Simulation summary

Ta3Ag (Pm-3m)
functional: PBE+SOC
volume per atom: 18.0 A^3/atom

ordered Mg0.5Zn0.5O (P-4m2), -0.8% biaxial strain in the (100) plane
functional: DFT (PBEsol)
cell parameter along the c axis: 4.445 angstrom
ρ: 4.315 g/cm³
mean distance to the closest neighbouring atom: 1.963 angstrom
smallest first-neighbour distance of zinc: 1.973 angstrom
longest Zn bond length in the first coordination shell: 1.974 angstrom
(100) out-of-plane strain: 0.649 %

In2GaN3 (P-3m1)
functional: DFT (PBEsol)
ΔE_f: 0.07 eV/atom

NiAs-type RhTe
functional: DFT (PBEsol)
phonon-limited in-plane resistivity ρ_ab at room temperature: 23.22 micro-ohm cm
ρ_ph(300 K) along c: 20.64 micro-ohm cm
electron-phonon mass enhancement parameter λ: 0.620
electron mean free path at room temperature: 4.783 nm

TaP2 (P6/mmm)
functional: DFT-LDA
electronic density of states near the Fermi level (within about 0.2 eV): 0.625 states/eV per atom
mean Fermi velocity ⟨v_F⟩: 7.058 10⁵ m/s
orientationally averaged unscreened plasma frequency: 9.379 eV
free-carrier plasma energy in the ab plane: 9.148 eV
ħω_p,c: 9.827 eV
(ρλ)_avg over directions: 5.349 10⁻¹⁶ Ω m²

hcp Ti
functional: DFT (PBEsol)
lattice constant a: 2.896 angstrom
cell parameter along the c axis: 4.582 angstrom
ρ: 4.778 g/cm³
mean distance to the closest neighbouring atom: 2.836 angstrom
experimental value: a = 2.95, c = 4.683 Å (α, hcp, commercially pure), density = 4.506 g/cm³ (α, hcp, 293 K)

α-Sn, -2% uniaxial strain along [111]
functional: r2SCAN meta-GGA
remark: without LO-TO splitting
ω_max(Γ): 193 cm^-1
experimental value: Sn (diamond cubic (alpha-Sn), Fd-3m): highest zone-centre phonon = 198 cm⁻¹ (film, 300 K, Raman spectroscopy)

ZnSiO3 (R-3c)
functional: DFT (PBEsol)
electron band mass: 0.31 m₀